First-principles data

formula & space group & case & method & remark & result & observed \\
\hline
Bi6Te5Se & P3m1 & -1% biaxial strain in the (0001) plane & DFT (LDA) & doubtful: it includes the strain energy of another functional's geometry & E(ε) − E(0) 0.598 meV/atom & - \\
Ga1 In1 S2 & P6₃mc, #186 & - & DFT (LDA) & - & ΔEf -0.64 eV/atom & - \\
In1 Li1 O6 Sn2 & Pmm2, #25 & -0.5% biaxial strain in the (001) plane & DFT-PBEsol & - & unit-cell edge length a 3.436 Å; b-axis lattice constant 7.885 Å; unit cell dimension c 5.063 Å; crystal density 5.512 g/cm3; average nearest-neighbor distance 2.001 Å; minimum first-shell coordination distance d_min of O 1.924 Å & - \\
C1 Hf1 N1 Zr1 & R3m, #160 & -2.25% biaxial strain in the (0001) plane & DFT (LDA) & - & DOS within ~0.2 eV of EF 0.240 states/eV per atom; mean Fermi velocity ⟨vF⟩ 8.388 10⁵ m/s; E(ε) − E(0) 21.96 meV/atom; direction-averaged in-plane stress σip (positive for tension) -13.51 GPa & - \\
Co11 Ti1 Y1 & Imm2, #44 & - & DFT-PBE & - & ΔEf -0.14 eV/atom & - \\
Gd₂CuO₄ (gadolinium cuprate) & I4/mmm, #139 & -0.5% uniaxial strain along [110] & DFT-PBEsol & doubtful & DOS within ~0.2 eV of EF 0.108 states/eV per atom; spin polarization around the Fermi energy 9.76 % & - \\
Co3 Ir1 Si4 & R3, #146 & -1% uniaxial strain along [0001] & DFT-r2SCAN & - & wavenumber of the lowest-lying optical phonon at the Brillouin zone centre (negative if imaginary) 150.4 cm-1 & - \\
tetragonal calcium disilicide & - & - & DFT (LDA) & - & DOS within ~0.2 eV of EF 0.253 states/eV per atom; relative energy E_rel (reference: R-3m structure) 0.48 meV/atom & - \\
B2 Hg1 O6 Zr1 & R-3, #148 & - & MACE-MPA-0 (machine-learned potential) & - & V/N 11.9 A^3/atom & - \\
MnTiCl6 & - & sheet, -1.2% biaxial strain in its plane & PBE+D2 & - & maximum site-projected spin moment 4.179 Bohr magnetons & - \\
BaCaSn2O6 & P4/mmm & - & DFT-r2SCAN & - & ΔEf -2.40 eV/atom & - \\
calcite-type zinc carbonate & - & +1.5% biaxial strain in the (0001) plane & GW (G0W0@PBE) & - & computed smallest direct gap 7.048 eV & - \\
spinel MnNi₂O₄ & - & - & SevenNet-l3i5 (machine-learned potential) & not the ground state; without LO-TO splitting & maximum zone-center phonon frequency (no LO-TO splitting) 574 cm-1 & - \\
MoSeTe & - & sheet & DFT (LDA) & - & computed VBM–CBM gap 1.42 eV & - \\
As1 K1 O4 Tl2 & I-42m, #121 & - & DFT (LDA) & - & V/N 18.3 A^3/atom & - \\
VZr2N3 & I4/mmm & - & MACE-MPA-0 (machine-learned potential) & - & V/N 11.4 A^3/atom & - \\
MgSnN₂ (magnesium tin nitride) & P3m1, #156 & - & DFT (LDA) & - & V/N 13.6 A^3/atom & - \\
orthorhombic sodium tetrafluoroborate & - & +0.5% biaxial strain in the (100) plane & SevenNet-0+D3(BJ) (machine-learned potential) & - & V/N 12.1 A^3/atom & unstrained NaBF4 (Cmcm): volume = 12.11 Å³/atom (diffraction) \\
Sc7InN8 & C2/m & -0.5% biaxial strain in the (010) plane & DFT-PBEsol & - & electron effective mass 0.26 m₀ & - \\
Co3 Cu1 & P-6m2, #187 & +2.25% shear strain between [1-100] and [0001] & DFT-PBE & - & DOS within ~0.2 eV of EF 1.018 states/eV per atom; mean Fermi velocity ⟨vF⟩ 2.767 10⁵ m/s; spin polarization around the Fermi energy -69.31 %; maximum site-projected spin moment 1.731 Bohr magnetons; E(ε) − E(0) 1.228 meV/atom & - \\
AlCl₃ (aluminum chloride) & C2/m, #12 & -1.2% biaxial strain in the (001) plane & PBE+D3 & - & computed smallest direct gap 5.121 eV & - \\
Cd1 Hg1 Te3 Zn1 & P3m1, #156 & +0.8% uniaxial strain along [11-20] & DFT-PBE & - & unit-cell edge length a 4.583 Å; unit cell dimension c 11.24 Å; crystal density 6.146 g/cm3; average nearest-neighbor distance 2.773 Å; minimum first-shell coordination distance d_min of Te 2.675 Å; longest Te–X distance (X = first-shell neighbor) 2.866 Å & - \\
Al1 As4 Ga1 In2 & Pm, #6 & - & DFT-PBEsol & - & unit-cell edge length a 7.166 Å; b-axis lattice constant 4.142 Å; unit cell dimension c 20.45 Å; crystal density 5.139 g/cm3; average nearest-neighbor distance 2.495 Å; angle between the a and c axes of the conventional cell 90.00 ° & - \\
Mo1 S2 Se2 W1 & Cm, #8 & - & PBE+D3(BJ) & - & total (electronic + ionic) dielectric constant 13.4 & - \\